DFT results

## Ni₂Mn₃O₈ (C2/m, #12)
r2SCAN+U+rVV10 results
volume per atom: 9.8 Å³/atom

## DyCoSi2 (Cmcm)
r2SCAN results
volume per atom: 16.0 Å³/atom
measured: volume = 15.94 Å³/atom (diffraction)

## Nb4CoSi (P4/mcc), (310) surface, no spin
PBEsol results
WF: 4.17 eV

## Ni₆SiB₂ (Immm, #71)
PBEsol results
total magnetic moment per atom: 0.00 μB per atom